Simulation summary

## Al₁₂Nb₃Sc (space group P4mm)
MACE-MPA-0 (machine-learned potential) results
bulk modulus B: 126 GPa

## chalcopyrite SnCdAs₂
PET-OMAD-S (machine-learned potential) results
bulk modulus B: 54 GPa

## fcc Ni
DFT-PBE results
remark: doubtful
bulk modulus B: 202 GPa
measured: bulk modulus = 177 GPa (298 K)

## Al₃Cu (space group Pm3̄m)
EAM (force field) results
bulk modulus B: 184 GPa

## GaAlO3 (space group Pm-3m), on the lattice of InAlO3
DFT-PBEsol results
bulk modulus B: 159 GPa

## ZrCoAs (space group F-43m)
DFT-PBEsol results
bulk modulus B: 168 GPa

## Ru₂ZrBa₃O₉ (space group P3̄m1)
DFT-PBE results
bulk modulus B: 160 GPa

## CuSc₂SiN₄ (space group P6̄m2)
SevenNet-l3i5 (machine-learned potential) results
bulk modulus B: 147 GPa

## MgCoO2 (space group R-3m)
PET-OMat-S (machine-learned potential) results
bulk modulus B: 145 GPa

## Ti4WN5 (space group Immm)
SevenNet-0 (machine-learned potential) results
bulk modulus B: 301 GPa

## SnKAs (space group P6₃mc)
PET-OMat-S (machine-learned potential) results
bulk modulus B: 23 GPa

## ordered In₀.₅Ga₀.₅Se (space group P6₃mc)
PBE+D3(BJ) results
bulk modulus B: 29 GPa

## NaCl-type YAs
DFT-PBEsol results
bulk modulus B: 83 GPa

## CaFCl (space group P4/nmm)
SevenNet-l3i5 (machine-learned potential) results
bulk modulus B: 45 GPa

## Ge₃C₅ (space group P4̄3m)
GFN1-xTB (tight binding) results
bulk modulus B: 215 GPa

## ordered Sn₀.₂Si₀.₈C (space group P3m1)
MACE-MPA-0+D3(BJ) (machine-learned potential) results
bulk modulus B: 197 GPa

## B2 RuAl (space group Pm-3m)
r2SCAN+rVV10 results
bulk modulus B: 226 GPa
measured: bulk modulus = 208 GPa (polycrystal, experimental column of Table 8)

## PbSnSe2 (space group R-3m), on the lattice of PbSnS2
PET-OMat-S (machine-learned potential) results
bulk modulus B: 76 GPa

## BiScSe₂Te (space group R3m)
PET-OMat-S+D3(BJ) (machine-learned potential) results
bulk modulus B: 42 GPa

## CdK₄As₂ (space group R3̄m)
DFT-PBEsol results
bulk modulus B: 16 GPa

## GeHfO4 (space group Cmmm)
DFT-PBE results
bulk modulus B: 208 GPa
measured: GeHfO4 (I41/a): bulk modulus = 242 GPa (high-pressure angle-dispersive powder X-ray diffraction)

## 2H-InAs
DFT-PBEsol results
bulk modulus B: 57 GPa
measured: InAs (cubic, F-43m): bulk modulus = 58 GPa

## Sn₂GeC (space group P4̄m2)
SevenNet-0 (machine-learned potential) results
remark: doubtful: it relaxed to a cell whose proportions differ from the given one's by over 8%
bulk modulus B: 65 GPa

## Pt₆GeSi₂ (space group P6̄)
PET-OMat-S (machine-learned potential) results
bulk modulus B: 193 GPa

## Zn2TiGeO6 (space group R3)
DFT-PBE results
bulk modulus B: 174 GPa

## beta-Mg₃As₂ (space group P3̄m1)
DFT-PBEsol results
bulk modulus B: 57 GPa

## GaInAsBi (space group P3m1)
PBE+D3 results
bulk modulus B: 46 GPa

## ordered Mg₀.₇₅Zn₀.₂₅O (space group P4/mmm)
DFT-PBE results
bulk modulus B: 156 GPa

## In₂BPAs₂ (space group I4̄m2)
PET-OMat-S+D3(BJ) (machine-learned potential) results
bulk modulus B: 73 GPa

## Ta (space group Im-3m)
DFT-PBE results
bulk modulus B: 195 GPa
measured: bulk modulus = 200 GPa

## Zn₃Au (space group P6̄m2)
WC results
bulk modulus B: 125 GPa

## LaAs (space group F-43m)
MACE-MPA-0 (machine-learned potential) results
bulk modulus B: 44 GPa
measured: LaAs (Fm-3m): bulk modulus = 92 GPa